Computed values

Compound, Space group, Case, Method, Remark, Result, experimental value
BaCu3O4, "Cmmm, orthorhombic", -, HSE06, doubtful, largest atomic spin magnetic moment 0.647 μ_B, -
ZrAuGa, P63mc, "(11-20) surface, 6.5 Å film", HSE03, doubtful: it includes the strain energy of another functional's geometry, E_surf 1.8 J m⁻², -
Hf3ZrTi4Mn4Ru4, "P-43m, cubic", -, r²SCAN, doubtful, calculated VBM–CBM gap 0.0 eV, -
SrMg2SnSi(100) surface, "I4mm, tetragonal", 9.2 Å slab, HSE06, -, calculated VBM–CBM gap 0.0 eV, -
K2AgSb, "Cmcm, orthorhombic", -, r²SCAN, -, volume per atom 34 A^3/atom, K2AgSb (C2221): volume = 33.97 Å³/atom (diffraction)
Mn2CoZn, F-43m, "(110) surface, 4.0 Å film", PBEsol, -, average nearest-neighbor distance ⟨d_NN⟩ 2.482 Å; slab thickness between the outermost nuclei 2.943 Å; minimum nearest-neighbour distance 2.432 Å, -
ordered Ga0.5Al0.5Sb, "P-4m2, tetragonal", "neutral gallium vacancy defect (VGa) (site 2 of 2), relative to the pure elements, supercell of 48 atoms", r²SCAN, doubtful, E_form 2.6 eV, -
Sc2HfPd3Ge3(010) surface, "Amm2, orthorhombic", 5.8 Å slab, PBEsol, -, electronic density of states near the Fermi level (within about 0.2 eV) 0.668 states/eV per atom, -
Cd3Al2GaAs3Se3, "Cm, monoclinic", -, HSE06, -, E_f -0.6 eV atom⁻¹, -
AuAg, P-6m2, "(11-20) surface, 8.6 Å film", r²SCAN, -, E_surf 1.1 J m⁻², -
CaRhBi, "Pnma, orthorhombic", -, PBEsol, -, volume per atom 23 A^3/atom, -
MgHg2Te3(010) surface, "Imm2, orthorhombic", 13.8 Å slab, HLE16, -, EA 5.4 eV, -